Crystal, Symmetry, System, Theory, Result, experiment
Sn2Ge3Si3, "Cm, no. 8", -, DFT-PBE, V/N 25.3 Å3/atom, -
MgZnO2, "Ima2, no. 46", "+2.25% [010] uniaxial strain, lateral dimensions fixed", HSE06@PBE, calculated energy band gap 3.47 eV, "MgZnO2 (alloy, P63mc): band gap = 4.5 eV (film)"
CuZnO2, "P4/mmm, no. 123", -, MACE-MPA-0 (machine-learned potential), V/N 9.9 Å3/atom, -
HfS2, "Fm-3m, no. 225", -, DFT-PBE, ρ_calc 6.656 g cm⁻³; avg. NN distance rNN 2.699 angstrom; unit-cell parameter a 6.233 angstrom; mean bond length between the S site and its 4 nearest neighbours 2.699 angstrom, "HfS2 (hexagonal, P-3m1): density = 6.03 g/cm³ (theoretical density)"
PbSnHfTiO6, "F-43m, no. 216", -, LAK, mh* (harmonic average over directions) 0.463 m0, -
BaCaBi, "I4/mmm, no. 139", -, DFT-PBE, bulk modulus B 23 GPa, -
NbSSe, -, "free-standing 2D crystal, both in-plane lattice constants changed by +3%", GFN1-xTB (tight binding), calculated energy band gap 0.00 eV, -
SmPd2Ga2, I4/mmm, +1% biaxial strain in the (110) plane, DFT (LDA), relative change in the (110) interplanar spacing -0.907 %, -
Cu2NiTi3S8, "R-3m, no. 166", -1.6% equibiaxial strain in (0001), DFT (LDA), calculated energy band gap 0.00 eV, -
Mo5B2Si, I4/mcm, at 5 GPa, DFT-r2SCAN, V/N 12.4 Å3/atom, Mo5B2Si (I4/mcm) at ambient pressure: volume = 12.46 Å³/atom (diffraction)
TaP, "P-6m2, no. 187", "+2.4% biaxial strain in (0001), no Poisson relaxation", DFT (LDA), mean density of states in a window of roughly ±0.2 eV centred on EF 0.176 states/eV per atom; Fermi velocity averaged over the Fermi surface 3.832 10⁵ m/s; strain energy Es 23.56 meV atom⁻¹; avg. in-plane stress (+ = tension) 9.825 GPa, -
Zr2CdP2, P4mm, at 10 GPa, DFT-PBEsol, mean density of states in a window of roughly ±0.2 eV centred on EF 0.590 states/eV per atom, -
GaAlAs2, "R3m, no. 160", "-2.4% biaxial strain in (0001), no Poisson relaxation", r2SCAN+D4, calculated energy band gap 1.51 eV, -
fluorite-type CoSi2, "Fm-3m, no. 225", -, LDA (VWN), mean density of states in a window of roughly ±0.2 eV centred on EF 0.350 states/eV per atom; Fermi velocity averaged over the Fermi surface 7.387 10⁵ m/s, -
La2RuAlO6, "I4/m, no. 87", uniaxial strain ∥ [001]: +2.4%, DFT-PBE, V/N 12.0 Å3/atom, -
Ga4AlAs5, "Imm2, no. 44", uniaxial strain ∥ [100]: -1.5%, PBE+D3, mh* (harmonic average over directions) 0.097 m0, -